DFT results

formula & symmetry & system & theory & remark & result & expt. \\
\hline
vulcanite CuTe & - & - & r2SCAN+D4 & - & ΔH$_{f}$ -0.06 eV atom⁻¹ & formation enthalpy -23.5 kJ/mol (give or take 0.016, at 298 K, from the electromotive force of cells) \\
V$_{2}$CAs MAX phase & - & - & r2SCAN meta-GGA & - & ΔH$_{f}$ -0.62 eV atom⁻¹ & - \\
LiCrGe2O6 & P21/c & - & optB88-vdW & - & spin moment per Cr atom 2.31 μ_B & ordered moment 2.33 μB (for Cr) \\
Mo5Ge3 & P63/mcm & - & r2SCAN+D3 & - & a-axis lattice constant 7.383 Å; cell parameter along the c axis 5.088 Å & - \\
andradite (Ca$_{3}$Fe$_{2}$Si$_{3}$O$_{12}$) & - & - & GGA-PBE & - & ΔH$_{f}$ -2.54 eV atom⁻¹ & formation enthalpy -5778.1 kJ/mol (andradite, 298.15 K) \\
witherite (BaCO$_{3}$) & - & - & LAK & - & average volume per atom 15.5 Å³ per atom & volume 15.23 Å³/atom (diffraction) \\
rhombohedral perovskite PrAlO$_{3}$ & - & - & vdW-DF2 & - & elastic tensor component C$_{33}$ 372 GPa; elastic tensor component C$_{44}$ 105 GPa; elastic tensor component C$_{66}$ 110 GPa & - \\
alpha-ZrCr$_{2}$ & - & - & LAK & - & rigidity modulus μ of the isotropic aggregate 54.4 GPa; E (polycrystalline average) 134 GPa; ν (polycrystalline) 0.228 & - \\
fergusonite SmNbO$_{4}$ & - & - & r2SCAN meta-GGA & - & ΔH$_{f}$ -3.44 eV atom⁻¹ & - \\
BaMgF$_{4}$ & Cmc2$_{1}$ & - & GGA-PBEsol & of the electrons alone, at long wavelengths & refractive index 1.53; optical birefringence 0.0329 & refractive index 1.4604 (at 1064 nm, along c) \\
tetragonal WSi2 & I4/mmm & - & r2SCAN+D4 & - & a-axis lattice constant 3.202 Å; cell parameter along the c axis 7.786 Å & a = 3.22, c = 7.87 Å (body-centered tetragonal, X-ray diffraction) \\
ZnAs2 & P21/c & - & MS2 & - & average volume per atom 22.8 Å³ per atom & volume 23.29 Å³/atom (diffraction) \\
K$_{2}$AgIn$_{3}$Se$_{6}$ & C2/c & r2SCAN+rVV10 optimized structure & G0W0@HSE06 & - & calculated band gap 2.74 eV & - \\
K$_{2}$O$_{2}$ & Cmce & - & r2SCAN meta-GGA & - & ΔH$_{f}$ -1.18 eV atom⁻¹ & formation enthalpy -494.1 kJ/mol (298.15 K) \\
NdB$_{6}$ & Pm$\bar{3}$m & - & HSE06 hybrid DFT & - & average volume per atom 10.0 Å³ per atom & volume 10.05 Å³/atom (diffraction) \\
Tl$_{4}$Nb$_{2}$S$_{11}$ & P$\bar{1}$ & - & HSE06+D3 & - & calculated E$_{g}$^dir 1.85 eV & - \\
perovskite KNiF3 & Pm-3m & - & r2SCAN+U & - & ΔH$_{f}$ -2.67 eV atom⁻¹ & - \\
CeNiC$_{2}$ & Amm2 & - & r2SCAN+rVV10 & - & rigidity modulus μ of the isotropic aggregate 87.9 GPa; E (polycrystalline average) 219 GPa; ν (polycrystalline) 0.249; elastic tensor component C$_{11}$ 199 GPa; elastic tensor component C$_{12}$ 70.1 GPa; elastic tensor component C$_{13}$ 82.6 GPa & - \\
Mn2O3 & Pbca & - & HSEsol & - & ΔH$_{f}$ -2.00 eV atom⁻¹ & formation enthalpy -958 kJ/mol (orthorhombic) \\
kamiokite (Fe$_{2}$Mo$_{3}$O$_{8}$) & - & - & BLYP & - & a-axis lattice constant 5.883 Å; cell parameter along the c axis 10.062 Å & a = 5.782, c = 10.053 Å (kamiokite) \\
spinel MnFe2O4 & Fd-3m & - & vdW-DF2 & - & ΔH$_{f}$ -1.65 eV atom⁻¹ & formation enthalpy -1229 kJ/mol (298 K) \\
β-CdP$_{2}$ & - & - & revPBE+D3 & - & ΔH$_{f}$ -0.04 eV atom⁻¹ & - \\
monoclinic Ga2S3 & Cc & - & B3LYP & without LO-TO splitting & maximum zone-center phonon frequency (no LO-TO splitting) 394 cm-1 & highest zone-centre phonon 411 cm⁻¹ (powder, infrared spectroscopy) \\
rhombohedral KIO$_{3}$ & R3m & - & r2SCAN+rVV10 & - & a-axis lattice constant 6.197 Å; cell parameter along the c axis 7.762 Å & - \\
Cs2Hg6S7 & P42nm & - & r2SCAN0 & - & average volume per atom 27.7 Å³ per atom & volume 27.62 Å³/atom (215 K, diffraction) \\
sphalerite-type CdSe & - & - & B3LYP & - & average volume per atom 30.3 Å³ per atom & CdSe (P63mc): volume 28.05 Å³/atom (diffraction) \\
ZrSiS & P4/nmm & - & HSEsol & without LO-TO splitting & maximum zone-center phonon frequency (no LO-TO splitting) 355 cm-1 & highest zone-centre phonon 347 cm⁻¹ (tetragonal PbFCl-type, single crystal, 300 K, Raman spectroscopy) \\
Cs$_{3}$Cu$_{2}$I$_{5}$ & Pnma & - & DFT-LDA & it relaxed far from the starting structure & ΔH$_{f}$ -1.01 eV atom⁻¹ & - \\
orthorhombic LiGaSe$_{2}$ & - & - & HSE06 hybrid DFT & - & calculated E$_{g}$^dir 3.19 eV & band gap 3.66 eV (at 80 K, from the optical absorption edge, on a single crystal) \\
Y$_{2}$C electride & - & - & PBE0 & - & calculated E$_{g}$^dir 0.76 eV & - \\
ulexite (NaCaB$_{5}$O$_{6}$(OH)$_{6}$·5H$_{2}$O) & - & - & LAK & - & calculated band gap 5.49 eV & - \\
CoF$_{2}$ & P4$_{2}$/mnm & - & HSE06 hybrid DFT & - & rigidity modulus μ of the isotropic aggregate 30.8 GPa; E (polycrystalline average) 84.4 GPa; ν (polycrystalline) 0.370; elastic tensor component C$_{11}$ 116 GPa; elastic tensor component C$_{12}$ 106 GPa; elastic tensor component C$_{13}$ 86.2 GPa & shear modulus 39.22 GPa (rutile, 298 K, Hill average from single-crystal elastic constants, resonance), Poisson's ratio 0.347 (rutile, 298 K, Hill average from single-crystal elastic constants, ultrasonic pulse) \\